Calculated properties

| compound | symmetry | case | experimental value | functional | remark | result |
|---|---|---|---|---|---|---|
| MgSbF5 | P21/c | - | - | HSE06@PBE | - | theoretical smallest valence-to-conduction band gap at the same k-point 5.548 eV |
| Na2Li2OSe | R3m | - | - | SevenNet-0 (machine-learned potential) | - | volume per atom 17 Å³/atom |
| SiO2 | Pna21 | +1.5% biaxial strain in the (001) plane | unstrained SiO2 (P3221): volume = 12.56 Å³/atom (diffraction) | non-SCC DFTB (tight binding) | - | volume per atom 14 Å³/atom |
| GeSb2S4 | R-3m | - | - | DFT (LDA) | doubtful: it includes the strain energy of another functional's geometry | heat of formation -0.2 eV atom⁻¹ |
| rubidium iron molybdate (RbFeMo2O8) | P-3m1 | +3% uniaxial strain along [1-100] | - | PET-OMat-S (machine-learned potential) | - | volume per atom 18 Å³/atom |
| ordered In0.5Al0.5N | P3m1 | on the lattice of GaAlN2 | In0.5Al0.5N (alloy, wurtzite, P63mc): optical gap = 2.56 eV (film, sputtered on sapphire, degenerate n-type 10^20-10^21 cm-3, Burstein-Moss shifted) | GW (G₀W₀@PBE) | - | theoretical VBM–CBM gap 1.8 eV |
| NaMo6Se8 | R-3 | +2.4% biaxial strain in the (0001) plane | unstrained NaMo6Se8 (R-3): volume = 20.66 Å³/atom (300 K, diffraction) | GFN1-xTB (tight binding) | - | volume per atom 21 Å³/atom |
| silicon carbide (SiC) | P63/mmc | - | SiC (24-layer polytype, R3m): volume = 10.37 Å³/atom (diffraction) | GFN1-xTB (tight binding) | - | volume per atom 10 Å³/atom |
| Al2SnO5 | Cmcm | +1.6% biaxial strain in the (001) plane | - | MACE-MPA-0 (machine-learned potential) | - | volume per atom 11 Å³/atom |
| Pb5STe4 | I4/mmm | - | - | DFT (r2SCAN) | doubtful: it includes the strain energy of another functional's geometry | heat of formation -0.5 eV atom⁻¹ |
| defect chalcopyrite cadmium aluminum selenide | - | - | - | DFT-PBEsol | - | static relative permittivity 9 |
| LuIn3 | Pm-3m | - | - | PBE+SOC | - | mean density of states in a window of roughly ±0.2 eV centred on EF 0.429 states/eV per atom |
| AlBAs2 | - | 2D slab | - | DFT-PBEsol | - | ionisation energy 5.2 eV |
| K2As2SnS6 | P-3 | +1.5% uniaxial strain along [11-20], other dimensions held | - | DFT-PBEsol | - | strain-induced change in total energy 1.094 meV/atom; axial stress under uniaxial loading (tensile positive) 1.061 GPa |
| MgSn5O6 | Cm | at 3 GPa | - | PBE+D3(BJ) | doubtful | average high-frequency dielectric constant 8.649; directionally averaged long-wavelength refractive index 2.941 |
| tetragonal tungsten disilicide | - | -1.5% biaxial strain in the (100) plane | - | AM05 | - | mean density of states in a window of roughly ±0.2 eV centred on EF 0.086 states/eV per atom; strain-induced change in total energy 10.87 meV/atom; average in-plane stress (tensile positive) -8.877 GPa |
| NbVN2 | Pmma | - | - | DFT-PBE | - | heat of formation -1.1 eV atom⁻¹ |
| ordered BaAl2As0.5P1.5 | P21 | - | - | DFT-PBE | - | shortest As–neighbor distance in the first coordination shell 2.521 Å; longest As–X distance (X = first-shell neighbor) 2.566 Å |
| YTlO3 | R32 | - | - | MACE-MPA-0 (machine-learned potential) | without LO-TO splitting | highest optical phonon frequency at Γ 525 cm⁻¹ |
| ordered InP0.5As0.5 | Pmn21 | +1.5% shear strain between [010] and [001] | - | GLLB-SC | - | theoretical VBM–CBM gap 0.6 eV |
| TiCoNi2Al2 | Amm2 | +1.6% uniaxial strain along [010], other dimensions held | - | DFT-PBEsol | - | mean density of states in a window of roughly ±0.2 eV centred on EF 0.659 states/eV per atom; strain-induced change in total energy 2.822 meV/atom; axial stress under uniaxial loading (tensile positive) 4.772 GPa |
| Pb2Si6C7Ge | P3m1 | -1.2% biaxial strain in the (0001) plane | - | rev-vdW-DF2 | - | ε⊥ (normal to the (0001) plane) 0.170 % |
| molybdenum disulfide (MoS2) | - | 2D slab | - | DFT-PBEsol | - | theoretical VBM–CBM gap 1.8 eV |
| inverse spinel MgGa2O4 | Imma | - | - | PBE+D3(BJ) | doubtful | hole effective mass (harmonic mean over directions) 0.890 m₀ |
| dicobalt boride (Co2B) | I4/mcm | +3% biaxial strain in the (001) plane | unstrained Co2B (I4/mcm): volume = 8.85 Å³/atom (diffraction) | DFT (LDA) | - | volume per atom 8 Å³/atom |
| Li4CoZnIn2 | R3m | -0.8% biaxial strain in the (10-10) plane | - | DFT-PBEsol | - | lattice parameter c 21.57 Å; density 5.273 g/cm³; mean NN distance 2.623 Å; shortest In–neighbor distance in the first coordination shell 2.583 Å; longest In–X distance (X = first-shell neighbor) 3.219 Å; ε⊥ (normal to the (10-10) plane) 0.484 % |
| Hg2Sn2SeTe3 | P4/mmm | - | - | MACE-MPA-0 (machine-learned potential) | - | volume per atom 30 Å³/atom |
| RuCoNi2Si8 | P2/m | - | - | PET-OMat-S (machine-learned potential) | - | bulk modulus B0 160 GPa |
| Ba3ZrNb2O9 | P-3m1 | - | - | DFT (r2SCAN) | - | volume per atom 14 Å³/atom |
| RuNiSi4 | R-3m | - | - | DFT-PBE | - | volume per atom 14 Å³/atom |
| HfWV2O8 | Pmmm | - | - | DFT-PBE | - | mean density of states in a window of roughly ±0.4 eV centred on EF 0.503 states/eV per atom; DOS spin polarization near EF 79.51 %; largest on-site spin moment 1.711 μ_B |
| GeSiN2O | Cm | -1.5% biaxial strain in the (001) plane, other dimensions held | - | DFT-PBEsol | - | strain-induced change in total energy 5.330 meV/atom; average in-plane stress (tensile positive) -4.077 GPa |